Calculated properties

divanadium hydride [C222, #21] was studied in phonons alone in r2SCAN, at 300 K, where its electronic mean free path ℓ at T = 300 K calculated with r²SCAN equals 5.3 nm.
calcium-ferrite-type CaGa2O4 was studied in GW (G0W0 from r2SCAN), where its calculated bandgap energy equals 5.69 eV.
Within HSE06, CaAg2GeTe4 [I-42m, #121] is found to have an atomic volume of 34.1 Å^3/atom.
T2-MgAl2C2 [P-3m1] was studied in HSE06, where its calculated bandgap energy equals 2.50 eV.
Experiment gives SiC (F-43m) a thermal conductivity of 490 W/(m K) (β (3C), single crystal, 300 K). 3C-carborundum [F-43m, #216] (temperature: 300) was studied in Boltzmann equation in the hybrid HSE06, where its average lattice thermal conductivity at 300 K from the Boltzmann transport equation (HSE06) equals 529.86 W/m·K, its lowest principal lattice thermal conductivity (LTC) at 300 K from an HSE06 phonon BTE calculation equals 529.86 W/m·K, its lattice thermal conductivity anisotropy ratio κ_max/κ_min at 300 K (BTE, HSE06) equals 1.00, its mean relative phonon linewidth at 300 K (BTE, HSE06) equals 0.12 % and its wave-like tunneling fraction of κ_L at 300 K from the Boltzmann transport equation with HSE06 equals 0.62 %.
InSbSe [P2/m] was studied in r2SCAN+rVV10, where its atomic volume equals 29.4 Å^3/atom.
Within r2SCAN, KSr2Ca2Pt4Zn2P6 [P-3m1] is found to have a shear modulus of elasticity of 37 GPa and a Young's modulus of 96 GPa.
Experiment gives CoPt (P4/mmm) a resistivity of 28 μΩ cm (298 K, commercial permanent-magnet alloy, 76.7 wt% Pt). CoPt [I4_1/amd, #141] was studied in phonons alone in PBEsol, with the spins held in order, at 300 K, where its phonon-limited electrical resistivity at 300 K equals 6.04 uOhm cm and its electron mean free path due to electron-phonon scattering at 300 K equals 27.0 nm.
Within r2SCAN, PtCu3Be4 [I4/mmm, #139] is found to have a shear modulus of elasticity of 72 GPa and a Young's modulus of 188 GPa.
As measured, Hf0.5Ti0.5O2 (columbite-type (alpha-PbO2), disordered cations, Pbcn) has a bulk modulus of 147 GPa (ceramic, 300 K, high-pressure x-ray diffraction). Within r2SCAN, ordered Hf0.5Ti0.5O2 [P2_1, #4] is found to have a bulk modulus of 191 GPa.
Within r2SCAN, with independent particles, Pd7Ga2O10 [C2/m, #12] is found to have an Im(ñ) of the film at 193 nm of 1.47 and a n_film(193 nm) of 2.04.
RhAsSe [P2_13, #198] (temperature: 300) was studied in r2SCAN, where its lattice thermal conductivity along the most conductive direction at 300 K (BTE, r2SCAN) equals 26.61 W/m·K, its mean κ_lat at 300 K with no phonon–isotope scattering (r2SCAN phonon BTE) equals 28.65 W/m·K, its 4ph scattering rate Γ_4ph normalised by the total rate for heat-carrying modes at 300 K (BTE with r2SCAN force constants) equals 4.6 %, its phonon mean free path at which the normalized cumulative κ_L reaches 0.5 (BTE with r2SCAN, T = 300 K) equals 67.6 nm, its κ_lat along the a axis at 300 K from the phonon Boltzmann equation in r2SCAN equals 26.61 W/m·K and its κ_L along b at 300 K (r2SCAN, phonon BTE) equals 26.61 W/m·K.